Simulation summary

Ga2PSb (space group R3m), -1% isotropic strain within the (0001) plane by PET-MAD-S 1.6 (machine-learned potential) → volume 24.1 Å³ per atom
Ca4PdO6 (space group R-3c), -3.6% biaxial strain in the (0001) plane by LAK → volume 12.4 Å³ per atom
HfTa2C3 (space group P-3m1), -2.4% isotropic strain within the (0001) plane by SevenNet-0 (machine-learned potential) → volume 11.4 Å³ per atom
Mn2Ge2Se2TeS (space group Pm) by rVV10 (remark: not the ground state) → volume 23.1 Å³ per atom
BeFeNi2 (space group P4/mmm), +1.5% isotropic strain within the (001) plane by DFT-PBE → volume 10.2 Å³ per atom
SiGe7 (space group Pmm2) by DFT-PBE → volume 23.5 Å³ per atom
zinc germanium nitride (ZnGeN2) (space group R3m), +1.6% isotropic strain within the (0001) plane by DFT-PBEsol → volume 11.8 Å³ per atom [observed: unstrained ZnGeN2 (Pna21): volume = 11.40 Å³/atom (diffraction)]
Mn3Co6Ga2Sn (space group P-3m1) by CHGNet 0.3.0 (machine-learned potential) → volume 12.3 Å³ per atom
CdSnO2 (space group P4mm) by DFT (LDA) → volume 16.1 Å³ per atom
TiSnS4 (space group P-3m1), +0.8% isotropic strain within the (0001) plane by PET-MAD-S 1.6+D3(BJ) (machine-learned potential) → volume 21.3 Å³ per atom
GaB3P4 (space group Cm) by DFT-r2SCAN → volume 13.6 Å³ per atom
MnFeCo6 (space group P4/mmm) by optB86b-vdW → volume 10.5 Å³ per atom
Si4C (space group C2/m) by GFN1-xTB (tight binding) → volume 17.6 Å³ per atom
B6N5P (space group P-62m) by rev-vdW-DF2 → volume 10.0 Å³ per atom
Ti7C3N4 (space group I4mm) by DFT-PBEsol → volume 9.6 Å³ per atom
Li2Ga (space group P63/mmc) by revPBE → volume 17.0 Å³ per atom [observed: Li2Ga (Cmcm): volume = 15.83 Å³/atom (diffraction)]
NbWIr6 (space group P-6m2), -2% uniaxial strain along [0001] by DFT-PBEsol → volume 14.3 Å³ per atom
B2 nickel monoaluminide, pressure: 8 GPa by DFT-PBE → volume 11.6 Å³ per atom [observed: NiAl (Pm-3m) at ambient pressure: volume = 11.96 Å³/atom (diffraction)]
B2 iron monoaluminide by DFT-PBE → volume 11.9 Å³ per atom [observed: volume = 12.32 Å³/atom (diffraction)]
germanium-III by DFT-r2SCAN → volume 21.0 Å³ per atom [observed: volume = 20.45 Å³/atom (diffraction)]
Ag6GaBi (space group Pmm2), -2.25% isotropic strain within the (001) plane by SevenNet-0 (machine-learned potential) → volume 19.8 Å³ per atom
Cr2TiS4 (space group C2/m), +1% axial strain in the [001] direction by DFT-PBEsol → volume 16.0 Å³ per atom
Y2CuO4 (space group I4/mmm), pressure: 4 GPa by DFT-PBEsol → volume 11.8 Å³ per atom
CdSn3O4 (space group P3m1) by MACE-MPA-0 (machine-learned potential) → volume 20.6 Å³ per atom